Computed values

Be1 Mg1 Te2 in I-42d was studied in r²SCAN+rVV10, where its formation enthalpy equals -0.7 eV/atom.
Within r2SCAN, Ba3InGa in C2/m is found to have a formation enthalpy of -0.4 eV/atom.
Fr2NaYbAt6 in Fm-3m was studied in r²SCAN+rVV10, where its formation enthalpy equals -1.3 eV/atom.
Li2 N4 W1 Zr1 in Pmn21 was studied in r2SCAN, where its formation enthalpy equals -1.1 eV/atom.
Within r2SCAN, CaPd4Ag2 in I4/mmm is found to have a formation enthalpy of -0.3 eV/atom.
Within r²SCAN+rVV10, Bi2 Po3 Sb2 Se3 in R3m is found to have a formation enthalpy of -0.2 eV/atom.
Within r2SCAN, Ca6IrZn2 in P21/c is found to have a formation enthalpy of -0.2 eV/atom.
Within r²SCAN+rVV10, ordered In0.5Al0.5Sb in R3m is found to have a formation enthalpy of -0.2 eV/atom.
La1 S1 Te1 Y1 in R3m was studied in r²SCAN+rVV10, where its formation enthalpy equals -2.0 eV/atom.
Within r²SCAN+rVV10, C4H16N10O6S in P-1 is found to have a formation enthalpy of -0.5 eV/atom.
Within r2SCAN, Ru4 Sb1 Sc3 in R-3m is found to have a formation enthalpy of -0.6 eV/atom.
Fe1 Ir2 in Cmcm was studied in r2SCAN, where its formation enthalpy equals -0.1 eV/atom.
Within r²SCAN+rVV10, Cs2RbAs2Cl9 in P-3m1 is found to have a formation enthalpy of -1.6 eV/atom.
As4 Ce1 Hf1 Sr2 in P2/m was studied in r²SCAN+rVV10, where its formation enthalpy equals -1.4 eV/atom.
Au3 Fr1 P2 Rb2 in R-3m was studied in r²SCAN+rVV10, where its formation enthalpy equals -0.6 eV/atom.
Within r2SCAN, Li2 Pa1 Sc2 Se6 in C2/m is found to have a formation enthalpy of -1.8 eV/atom.
Within r2SCAN, Ba2Te3O10 in C2/m is found to have a formation enthalpy of -1.7 eV/atom.
Zr2ICl5 in Amm2 was studied in r²SCAN+rVV10, where its formation enthalpy equals -1.9 eV/atom.
Within r²SCAN+rVV10, Cu1 Pb1 Rb1 S2 in P2/c is found to have a formation enthalpy of -0.7 eV/atom.
Bi2 Ge2 Mg1 Pt7 in I4/mmm was studied in r2SCAN, where its formation enthalpy equals -0.4 eV/atom.
PtIr2(NH3)10Cl10 in C2/m was studied in r²SCAN+rVV10, where its formation enthalpy equals -0.6 eV/atom.
Within r²SCAN+rVV10, Cl6 Cs2 Cu1 La1 in Fm-3m is found to have a formation enthalpy of -2.2 eV/atom.
Within r2SCAN, As2 Sb2 Ti1 Zr3 in P3m1 is found to have a formation enthalpy of -1.1 eV/atom.
Within r²SCAN+rVV10, Cl6 Ra2 Sr1 in Immm is found to have a formation enthalpy of -2.9 eV/atom.
Within r2SCAN, NaCuCrS3 in P21/m is found to have a formation enthalpy of -0.9 eV/atom.
A15 Mo3Ga was studied in r2SCAN, where its formation enthalpy equals -0.2 eV/atom. When it is measured, the formation enthalpy is -66.4 kJ/mol (powder, high-temperature direct synthesis calorimetry).
Au1 Rh1 Sn4 in P4/mmm was studied in r2SCAN, where its formation enthalpy equals -0.2 eV/atom.
Cl9 In7 in Pa-3 was studied in r²SCAN+rVV10, where its formation enthalpy equals -1.1 eV/atom.
Br2 Ce1 Se2 in P-1 was studied in r²SCAN+rVV10, where its formation enthalpy equals -1.5 eV/atom.
Within r²SCAN+U, Ca1 Eu1 Fe1 Nb1 O6 in F-43m is found to have a formation enthalpy of -2.9 eV/atom.
Within r2SCAN, B4 Ir1 Ru4 Y2 in Fmmm is found to have a formation enthalpy of -0.6 eV/atom.
Within r²SCAN+rVV10, C20H22N4O6 in P-1 is found to have a formation enthalpy of -0.2 eV/atom.